First-principles data

Calculations on 2H-molybdenum(IV) telluride with LDA yield a calculated direct gap Eg,dir of 1.032 eV. Experiment gives it a smallest direct gap of 1.06 eV (roughly, as the A exciton's energy, at an unstated temperature, by spectroscopic ellipsometry, on exfoliated multilayer flakes).

Calculations on rhombohedral Li2TaNbO6 (R-3) (at 6 GPa) with PBE yield a calculated direct gap Eg,dir of 3.167 eV.

With PBE, we obtain for trigonal Sn4Ge2SeTe5 (P3m1) (+3% equibiaxial strain in (0001), other strain components zero) a calculated direct gap Eg,dir of 0.531 eV.

With GW (G₀W₀@PBE), we obtain for orthorhombic TiGeO4 (Cmmm) (-1.6% biaxial strain parallel to (001)) a calculated direct gap Eg,dir of 2.739 eV.

Calculations on a sheet of GaSe with HSE06 yield a calculated direct gap Eg,dir of 2.776 eV.

Calculations on orthorhombic BC2P (Pmm2) with HSE06@PBE yield a calculated direct gap Eg,dir of 1.708 eV.

Calculations on monoclinic LaLuTa2S8 (Cm) (cell parameters taken from LaScTa2S8) with PBE yield a calculated direct gap Eg,dir of 0.990 eV.

Calculations on MgSnO3 (R32) (on the lattice of CdSnO3) with HSEsol yield a calculated direct gap Eg,dir of 3.101 eV.

With HSE06@PBE, we obtain for trigonal GaAl5As6 (P3m1) a calculated direct gap Eg,dir of 1.927 eV.

With PBE, we obtain for monoclinic GeSi2N4 (P2_1/m) (-1% biaxial strain parallel to (001)) a calculated direct gap Eg,dir of 3.670 eV.

Calculations on WO2F2 (Pmc21) (-2% biaxial strain in the (100) plane) with HSE06@PBE yield a calculated direct gap Eg,dir of 4.392 eV.

With HSE06@PBE, we obtain for SnSe2O6 (Pa-3) a calculated direct gap Eg,dir of 4.732 eV.

Calculations on Hf3N4 (I-43d) with HSE06@PBE yield a calculated direct gap Eg,dir of 3.065 eV. Measurements on Hf3N4 (cubic Th3P4 type, I-43d) find a band gap of 1.8 eV (nearly direct; spectroscopy combined with theory, soft X-ray spectroscopy).

With PBE, we obtain for monoclinic GeSi3 (P2_1/m) a calculated direct gap Eg,dir of 0.351 eV.

Calculations on rhombohedral CsAsF6 (caesium hexafluoroarsenate) (R-3) with HSE06@PBE yield a calculated direct gap Eg,dir of 8.334 eV.

Calculations on TiO2 (P42/nmc) with PBE yield a calculated direct gap Eg,dir of 2.523 eV. When TiO2 (anatase, I41/amd) is measured, the smallest direct gap is 3.5 eV.

Calculations on zinc-blende InP (F-43m) with GW (G₀W₀@PBE) yield a calculated direct gap Eg,dir of 1.209 eV. Measurements on it find a band gap of 1.35 eV (sphalerite, at Γ).

With PBE, we obtain for cubic Ba2ZnTeO6 (Fm-3m) a calculated direct gap Eg,dir of 0.569 eV.

With HSE06@PBE, we obtain for monoclinic Mg2CdHgTe4 (Cm) a calculated direct gap Eg,dir of 1.612 eV.

With HSE06@PBE, we obtain for orthorhombic SnPbSi2O8 (Imm2) a calculated direct gap Eg,dir of 3.032 eV.

With LDA, we obtain for a sheet of Mo3S4Se2 (-0.5% biaxial strain in its plane) a calculated direct gap Eg,dir of 1.849 eV.

Calculations on a sheet of BiSbI6 with HSE06 yield a calculated direct gap Eg,dir of 3.099 eV.

Calculations on α-LiAlO2 (R-3m) with PBE0@PBE yield a calculated direct gap Eg,dir of 9.145 eV.

Calculations on monoclinic W4S5Te3 (Pm) (at 1 GPa) with HSE06@PBE yield a calculated direct gap Eg,dir of 1.041 eV.

With HSE06@PBE, we obtain for Janus SnSSe (+0.75% biaxial strain parallel to (0001)) a calculated direct gap Eg,dir of 1.777 eV.

Calculations on monoclinic InGa7Se4S4 (Cm) (uniaxially strained by -2% along [010]) with HSE06@PBE yield a calculated direct gap Eg,dir of 2.019 eV.

With GW (G₀W₀@PBE), we obtain for trigonal ScGe2SbTe5 (P3m1) (at 4 GPa) (remark: doubtful: the step to a band edge, which was taken from another method's bands, may not hold here) a calculated direct gap Eg,dir of 0.261 eV.

Calculations on beta-tin difluoride (P2_12_12_1) (uniaxial [100] strain of +2%, laterally clamped) with HSE06@PBE yield a calculated direct gap Eg,dir of 4.880 eV.

Calculations on tetragonal Sr2YSbO6 (I4/m) with PBE yield a calculated direct gap Eg,dir of 3.709 eV.

Calculations on cubic Na2MoO4 (disodium molybdate) (Fd-3m) (-0.75% biaxial strain parallel to (111)) with PBE0@PBE yield a calculated direct gap Eg,dir of 6.945 eV. Experiment gives unstrained Na2MoO4 (Fd-3m) an optical gap of 4.57 eV (absorption edge from [F(R)hv]^2 plot, UV-Vis diffuse reflectance).

Calculations on cubic CaF2 (calcium difluoride) (Fm-3m) (+1% equibiaxial strain in (111), other strain components zero) with r2SCAN yield a calculated direct gap Eg,dir of 8.168 eV. In the lab, unstrained CaF2 (Fm-3m) shows a smallest direct gap of 12.1 eV (far-UV reflectance).

With PBE, we obtain for tetragonal PbLaScO4 (I4mm) (uniaxially strained by -1.5% along [001]) a calculated direct gap Eg,dir of 2.197 eV.